{"compound": "Ti₃Sb", "space_group": "Pm3̄n", "system": "(001) plane strained biaxially by -2.4%", "method": "PBEsol", "volume [Å³ per atom]": 16.5, "experiment": "unstrained Ti3Sb (Pm-3n): volume = 17.76 Å³/atom (diffraction)"}
{"compound": "Ga₈P₄As₃Sb", "space_group": "P3m1", "method": "HSE06", "calculated smallest direct gap [eV]": 0.438, "median energy of the optical transitions [eV]": 4.769}
{"compound": "TaSi₃CGe₃", "space_group": "P3m1", "method": "PET-OMAD-S (machine-learned potential)", "elastic constant C44 [GPa]": 35.70, "Poisson's ratio (Hill average)": 0.310, "longitudinal speed of sound in a polycrystal [km/s]": 5.359, "transverse speed of sound in a polycrystal [km/s]": 2.814, "elastic Debye temperature [K]": 354.1}
{"compound": "SnPt₂S₄Se₂", "space_group": "P3m1", "method": "r2SCAN+rVV10", "formation energy [eV per atom]": -0.48}
{"compound": "WMoSSe₂Te", "space_group": "P3m1", "method": "BEEF-vdW", "volume [Å³ per atom]": 22.6}
{"compound": "ReRu2Sb", "space_group": "Fm-3m", "system": "on the lattice of MnRu2Sb", "method": "PBEsol", "mean distance to the nearest neighbour [Å]": 2.668, "mean distance from the Re site to its 8 nearest neighbours [Å]": 2.668}
{"compound": "YGa₂AlN₄", "space_group": "I4̄", "method": "r2SCAN-L", "electron effective mass [electron masses]": 0.26}
{"compound": "Lu₃Co₂Zn", "space_group": "P4/mmm", "method": "r2SCAN", "magnetic moment [μB per atom]": 0.15}
{"compound": "Ta₂C", "space_group": "I4/mcm", "method": "LDA", "density of states within about 0.2 eV of the Fermi level [states/eV per atom]": 0.442}
{"compound": "Cd₆S₂Se₃Te", "space_group": "Pm", "method": "r2SCAN", "shortest distance from Te to its first shell of neighbours [Å]": 2.782, "longest distance from Te to its first shell of neighbours [Å]": 2.803}
{"compound": "Cu2In2SiGeSe8", "space_group": "C2", "method": "HSE06", "calculated smallest direct gap [eV]": 1.932}
{"compound": "TiZnPb2", "space_group": "P4/mmm", "method": "HSE03", "remark": "doubtful", "mean Fermi velocity [10⁵ m/s]": 5.243}